Calculated properties

Crystal; Symmetry; System; Method; Computed band gap [eV]; expt.
KRbO; F-43m, #216; -; DD-PBE0; 3.88; -
RhRuMoSi; I4/mmm, #139; -; PBEsol; 0.00; -
AlGa3InSb5; R3m, #160; +1% (0001) biaxial strain; HSE06; 0.39; -
D03-ordered triiron aluminide; -; +2% biaxial strain in (001), no Poisson relaxation; TASK; 0.00; unstrained Fe3Al (Fm-3m): band gap 0 eV (metallic, no gap)
CaAuSb; P63mc; -; PBEsol; 0.00; -
TaMnFeSn; F-43m; -; HSE06; 1.34; -
Mg3CdSe3Te; R3m, #160; -; HSE06; 2.54; -
chalcopyrite magnesium silicon nitride; -; -; HSE06; 4.76; MgSiN2 (wurtzite-type superstructure, orthorhombic, Pna21): band gap 5.6 eV (powder, X-ray absorption and emission spectroscopy)
AlGaNAs; P3m1, #156; -; HSE06; 0.00; -
Al4Ni3Ag; Cmmm, #65; -; HSE06; 0.00; -
CuNiRuNb; Pmmm, #47; -; optB88-vdW; 0.00; -
VZnAgO4; I-4, #82; -0.8% (100) biaxial strain; HSE06; 3.97; -
AgAuSc2; P4/mmm, #123; -; HSE06; 0.00; -
Au5Pt; C2/m, #12; under an applied pressure of 12 GPa; HSE06; 0.00; -
PbHfO3; R3m; at 10 GPa; r²SCAN; 3.38; PbHfO3 (perovskite, Pbam) at ambient pressure: band gap 3.4 eV (optical measurement)
dimagnesium silicate; P-3m1, #164; +1% (0001) biaxial strain; DD-RSH-CAM; 9.08; unstrained Mg2SiO4 (forsterite, Pnma): band gap 8.4 eV (single crystal)
Mg2Pb4S3Se3; C2/m, #12; -; HSE06; 1.14; -
β-elemental tin; I41/amd, #141; +2.4% biaxial strain in (100), no Poisson relaxation; r²SCAN; 0.00; unstrained Sn (I41/amd): band gap 0 eV (a metal, no gap)
CdBe3S3Se; Pmm2; -3% uniaxial strain along [100]; PBEsol; 2.25; -
W4TiSc; F-43m, #216; -; mBEEF; 0.00; -
Pd2Au5Ni; C222, #21; -; HISS; 0.00; -
Zn2CdMgTe4; Amm2, #38; -; r2SCANh; 2.22; -
Al2Co3Mo3; R32, #155; under an applied pressure of 4 GPa; PBEsol; 0.00; -
VCd2O4; C2/m, #12; -; r²SCAN; 0.82; -